First-principles data

[PET-MAD-S 1.6 (machine-learned potential)] K4ZnSb2 (R-3m, no. 166): c44 = 2.36 GPa, Poisson's ratio (Voigt–Reuss–Hill average) = 0.324, longitudinal sound speed in the polycrystalline material = 2.774 km s⁻¹, transverse sound velocity v_t of the polycrystalline aggregate = 1.417 km s⁻¹, Debye temperature Θ_D from the average sound velocity = 135.3 K
[r2SCAN+SOC] MgCd2Hg2Te5 (R3m, no. 160): enthalpy of formation = -0.5 eV per atom
[PBEsol] ZrFe4Pd (F-43m, no. 216): softest optical mode frequency at q = 0 (negative if unstable) = 143.7 cm⁻¹
[HISS+SOC] titanium dioxide (Pnma, no. 62): calculated minimum vertical band gap = 4.822 eV [measured: TiO2 (anatase, I41/amd): smallest direct gap = 3.98 eV (experiment quoted from earlier work)]
[r2SCAN] TaPd (P4/nmm, no. 129), +1.5% biaxial strain in the (001) plane: softest optical mode frequency at q = 0 (negative if unstable) = 130.1 cm⁻¹
[GFN1-xTB (tight binding)] Pt7Te (Fm-3m, no. 225): atomic volume = 17 Å^3/atom
[r2SCAN+SOC] AuInSn (Pmn2_1, no. 31): density of states N(E) averaged over approximately E_F ± 0.4 eV = 0.399 states/eV per atom
[HISS] Al3N2As (I-4m2, no. 119): atomic volume = 13 Å^3/atom
[r2SCAN] ZnLaPtAu (R3m): calculated band gap = 0.0 eV
[r2SCAN] Sr2Bi2O7 (Imma), -1.6% uniaxial strain along [001]: E(ε) − E(0) = 2.022 meV/atom, uniaxial tensile stress (negative in compression) = -2.684 GPa
[r2SCAN+D3(BJ)] Sn3ZnO4 (Amm2): enthalpy of formation = -1.3 eV per atom
[r2SCAN+D3(BJ)] LiVF6 (C2/m, no. 12), +2.4% uniaxial strain along [001]: static dielectric constant ε_0 = 7
[HSE06] MgHf2Sn (P4/mmm, no. 123): density of states N(E) averaged over approximately E_F ± 0.2 eV = 0.598 states/eV per atom, average electron speed at the Fermi level = 5.347 10⁵ m/s
[vdW-DF3-opt1] Sn4TiS4Se6 (P3m1, no. 156): atomic volume = 24 Å^3/atom
[r2SCAN+D4] KCuGaBO4 (I-4, no. 82): enthalpy of formation = -1.8 eV per atom
[r2SCAN+D3(BJ)-ATM] zirconia (Pca2_1, no. 29) (remark: doubtful: it includes the strain energy of another functional's geometry): enthalpy of formation = -3.8 eV per atom [measured: ZrO2 (phase not stated): formation enthalpy = -260 kcal/mol]
[PBEsol] CoRuAg (I4mm, no. 107) (remark: without LO-TO splitting): highest-frequency Γ mode without LO–TO splitting = 284 cm⁻¹
[r2SCAN] TlCu3SeS (C2/m, no. 12): atomic volume = 19 Å^3/atom
[PBEsol] Sr4Mn4Sn3Ge (I4mm, no. 107) (remark: not the ground state): atomic volume = 25 Å^3/atom
[r2SCAN] MnP-type platinum monogermanide, +3% biaxial strain in the (001) plane, other dimensions held: density of states N(E) averaged over approximately E_F ± 0.2 eV = 0.247 states/eV per atom, E(ε) − E(0) = 30.02 meV/atom, mean in-plane normal stress in the tension-positive convention = 8.920 GPa
[r2SCAN] Hf3GeO8 (Immm, no. 71) (remark: without LO-TO splitting): highest-frequency Γ mode without LO–TO splitting = 823 cm⁻¹
[PBEsol+DMFT] Ca3CoC4 (C2/m, no. 12): largest screened d-shell local moment in the paramagnetic phase = 0.417 μ_B, maximum instantaneous local moment of a d shell = 1.373 μ_B, quasiparticle mass enhancement 1/Z = 1.763
[HISS] Cd5STe2Se2 (P1, no. 1): calculated band gap = 1.9 eV
[LDA] CdCuO2 (I-42d, no. 122) (remark: doubtful: it includes the strain energy of another functional's geometry): enthalpy of formation = -0.9 eV per atom
[r2SCAN] Ca2Co3Au (R-3m, no. 166): atomic volume = 17 Å^3/atom
[PBEsol+D3(BJ)] Ga2Te2BrI (Cm, no. 8) (remark: doubtful: it includes the strain energy of another functional's geometry): enthalpy of formation = -0.5 eV per atom
[LDA] IrPt3Rh4 (R-3m, no. 166), at 4.5 GPa: atomic volume = 14 Å^3/atom
[SCAN] Cu2ScGaS4 (I-4, no. 82) (remark: doubtful: it includes the strain energy of another functional's geometry): enthalpy of formation = -1.0 eV per atom
[PBEsol] stannite-type Cu2HgSiTe4, +2% biaxial strain in the (110) plane: E(ε) − E(0) = 6.411 meV/atom, mean in-plane normal stress in the tension-positive convention = 1.868 GPa
[WC] TaCoCuAl (Pmm2): atomic volume = 14 Å^3/atom
[HSE06] Cd4HgS4Te (Imm2, no. 44), -1% biaxial strain in the (001) plane: a-axis lattice constant = 4.233 angstrom, unit-cell edge length b = 4.233 angstrom, unit cell dimension c = 30.36 angstrom, theoretical density = 5.532 g cm⁻³, mean distance to the closest neighbouring atom = 2.583 angstrom, shortest bond length from S to its first coordination sphere = 2.555 angstrom
[r2SCAN+D3(BJ)] Hf2ZrS2TeSe3 (Cm): atomic volume = 26 Å^3/atom